First-principles data

MS-B86bl predicts that a neutral Se-on-W antisite in TaWS2Se2 (P3m1) (24-atom cell) has an electronic DOS in a window of about ±0.4 eV centered on the Fermi energy of 0.458 states/eV per atom.
HSE predicts that L10 NiPt (P4/mmm) has an electronic DOS in a window of about ±0.4 eV centered on the Fermi energy of 0.357 states/eV per atom, a near-EF spin polarization of -38.19 % and a largest atomic spin magnetic moment of 1.250 μ_B. Measurements on Ni0.5Pt0.5 (alloy, Fm-3m) find an ordered moment of 0.28 μB (for Ni, magnetic diffuse neutron scattering).
HSE12 gives D88 pentatitanium trisilicide an electronic DOS in a window of about ±0.4 eV centered on the Fermi energy of 0.346 states/eV per atom.
mBEEF gives GaAl3N3As (Pm) an electronic DOS in a window of about ±0.4 eV centered on the Fermi energy of 0.045 states/eV per atom.
r²SCAN predicts that a neutral Co-on-Cu antisite in NbCo4Cu (F-43m) (24-atom cell) has an electronic DOS in a window of about ±0.4 eV centered on the Fermi energy of 0.994 states/eV per atom, a near-EF spin polarization of -50.53 %, a M_tot per cell of 23.91 μ_B and a largest atomic spin magnetic moment of 1.782 μ_B.
GGA-PBEsol predicts that a neutral native Pt interstitial in La6IrCoPt2 (R3) (30-atom cell) has an electronic DOS in a window of about ±0.4 eV centered on the Fermi energy of 0.757 states/eV per atom.
GGA-PBEsol gives TaWMo4Al2 (R-3m) an electronic DOS in a window of about ±0.4 eV centered on the Fermi energy of 0.924 states/eV per atom.
r²SCAN predicts that a neutral Mg-on-Y antisite (14-fold site) in Mg2Y3Ag (P4/mmm) (24-atom cell) has an electronic DOS in a window of about ±0.4 eV centered on the Fermi energy of 0.809 states/eV per atom.